Crystal	Space group	System	Method	Remark	Result	lab value
Ta₂WCrN₂	P4mm, tetragonal	-	r²SCAN	-	V/N 12 Å3/atom	-
ordered Ba₀.₅Sr₀.₅HfO₃	R3m, rhombohedral	keeping the BaSrTi₂O₆ lattice	GGA-PBEsol	-	me* 0.41 mₑ	-
2H-WSe2	P63/mmc	+4.5% shear strain between [1-100] and [0001]	PBE+D3(BJ)	-	static k value 13	unstrained WSe2 (P63/mmc): static permittivity 9 (along c)
ordered Ga₀.₇₅Al₀.₂₅N	P4̄3m, cubic	+1% (001) biaxial strain	r2SCAN+D3(BJ)	-	V/N 11 Å3/atom	-
NiSiC	F4̄3m, cubic	-	GGA-PBEsol	-	DOS within ~0.2 eV of EF 0.284 states/eV per atom; mean carrier speed at the Fermi energy 4.876 10⁵ m/s	-
distrontium nitride	R3̄m, rhombohedral	keeping the Ba₂N lattice	GGA-PBE	-	calculated bandgap energy 0.0 eV	-
hcp Co	P63/mmc	-	MEAM (force field)	-	V/N 11 Å3/atom	volume 11.08 Å³/atom (diffraction)
RuFe3Si4	R3	-	DFT-LDA	-	lattice parameter a 6.309 Å; unit cell dimension c 7.752 Å; calculated density 7.103 g cm⁻³; avg. NN distance rNN 2.274 Å	-
ordered AlSb₀.₇₅P₀.₂₅	P4̄3m, cubic	under uniaxial strain of +2% in the [111] direction	GW (G0W0 from PBE)	-	calculated bandgap energy 1.3 eV	-
Co₃PdNi₃	R3, rhombohedral	-	PET-OMat-S (machine-learned potential)	without LO-TO splitting	highest phonon wavenumber at q = 0 (without LO–TO splitting) 259 cm⁻¹	-
Nb₄RuAlC₂	P3̄m1, trigonal	strained +4.5% in shear between [0001] and [112̄0]	DFT-LDA	-	calculated bandgap energy 0.0 eV	-
LaYLu₂O₆	P4/mmm, tetragonal	-	MS2	-	hole conductivity effective mass (directional harmonic mean) 0.872 mₑ	-